DFT results

Formula & Space group & Case & expt. & Functional & Remark & Result \\
\hline
RuIrCuAl & P4mm & - & - & PBE & - & formation energy -0.18 eV/atom \\
carborundum (SiC) & P3m1 & +0.75% biaxial strain in the (0001) plane & unstrained SiC (6H, P63mc): band gap 3.0 eV (298 K) & PBEsol & - & calculated energy gap 0.53 eV \\
CuPt & P$\bar{6}$m2 & - & - & BLYP & - & Fermi velocity averaged over the Fermi surface 7.036 10⁵ m/s; intraband plasma frequency ω$_p$ (isotropic average) 6.558 eV; Drude plasma frequency for light polarized in the basal plane 7.320 eV; ω$_p$ ∥ c 4.675 eV; direction-averaged ρλ 8.625 10⁻¹⁶ Ω m²; in-plane ρλ product 7.091 10⁻¹⁶ Ω m² \\
HfMo$_2$ & Fd$\bar{3}$m & - & - & PET-OMAD-S (machine-learned potential) & - & bulk modulus K 183 GPa \\
TiNiSn & F-43m & on the lattice of HfNiSn & - & WC & - & net spin moment 0.00 Bohr magnetons per atom \\
MgTi$_3$B$_8$ & P6/mmm & - & - & PBEsol & - & C44 218.8 GPa; highest zone-center phonon frequency of the computed cell 930.1 cm^-1; MgB$_2$–TiB$_2$ mixing energy (P6/mmm endmembers as reference) 40.76 meV/atom; Hill-averaged Poisson ratio 0.123; polycrystalline longitudinal elastic wave velocity v$_l$ 11.55 km s⁻¹; transverse wave speed c$_T$ in a polycrystalline solid 7.569 km s⁻¹ \\
MgPdSb & F$\bar{4}$3m & on the lattice of MgNiSb & - & revTPSS & - & density of states within about 0.2 eV of the Fermi energy 0.350 states/eV per atom; Fermi velocity averaged over the Fermi surface 9.221 10⁵ m/s \\
Al3PSb2 & I-4m2 & - & - & PBE & - & formation energy -0.27 eV/atom \\
MgCu$_2$ Laves phase & - & - & formation enthalpy -0.117 eV/atom (MgCu2 type (C15), 298 K) & MACE-MPA-0 (machine-learned potential) & - & formation energy -0.14 eV/atom \\
CuRhO$_2$ & R$\bar{3}$m & on the lattice of NaRhO2 & CuRhO2 (R-3m): optical gap 1.9 eV (roughly, at an unstated temperature, by diffuse reflectance, on a powder) & PBE & - & calculated energy gap 0.20 eV \\
rock-salt strontium monosulfide & Fm$\bar{3}$m & - & zone-centre TO phonon 185 cm⁻¹ & PBE & without LO-TO splitting & highest-frequency Γ mode without LO–TO splitting 173 cm^-1 \\
CuAu-type NbIr & - & - & volume 15.67 Å³/atom (diffraction) & LAK & - & atomic volume 16.5 Å³ per atom \\
cobalt monoaluminide (CoAl) & Pm$\bar{3}$m & on the lattice of RuAl & - & r2SCAN & - & net spin moment 0.18 Bohr magnetons per atom \\
B$_2$NP & P3m1 & -0.75% biaxial strain in the (0001) plane & - & PBE & doubtful: the gap is so narrow that the bands may be inverted & hole eff. mass (directional harmonic avg.) 0.317 m₀ \\
gallium monophosphide (GaP) & - & - & smallest direct gap 2.9 eV & revPBE & - & calculated lowest direct bandgap 1.981 eV \\
BeMgZnTe$_3$ & P3m1 & - & - & PBE & - & Debye temperature from elastic constants 226.3 K \\
TiWMoC$_2$ & R3m & - & - & PET-MAD-S 1.6 (machine-learned potential) & - & wavenumber of the lowest-lying optical phonon at the Brillouin zone centre (negative if imaginary) 92.18 cm^-1 \\
VTaNbC$_3$ & I4mm & - & - & MACE-MPA-0 (machine-learned potential) & - & formation energy -0.52 eV/atom \\
ordered AlSb$_{0.25}$As$_{0.75}$ & I$\bar{4}$2m & - & - & r2SCAN+D3(BJ) & - & formation energy -0.49 eV/atom \\
tetragonal lead(II) titanate & - & - & - & PBEsol & doubtful & average electron effective mass 0.80 m₀ \\
plumbous fluoride (PbF$_2$) & Fm$\bar{3}$m & at 20 GPa & PbF2 (cubic, Fm-3m) at ambient pressure: band gap 5.0 eV & GW (G₀W₀@PBEsol) & - & calculated lowest direct bandgap 6.535 eV \\
Pb2MoWO8 & I-4 & - & - & LDA & - & polycrystalline longitudinal elastic wave velocity v$_l$ 3.869 km s⁻¹; transverse wave speed c$_T$ in a polycrystalline solid 1.848 km s⁻¹; Debye temperature from elastic constants 256.7 K \\
Ca3Pb & Pm-3m & - & - & r2SCAN & doubtful & density of states within about 0.4 eV of the Fermi energy 0.223 states/eV per atom \\
W2IrCu & Pmm2 & - & - & r2SCAN+D3(BJ)-ATM & - & density of states within about 0.2 eV of the Fermi energy 0.606 states/eV per atom; Fermi velocity averaged over the Fermi surface 4.219 10⁵ m/s \\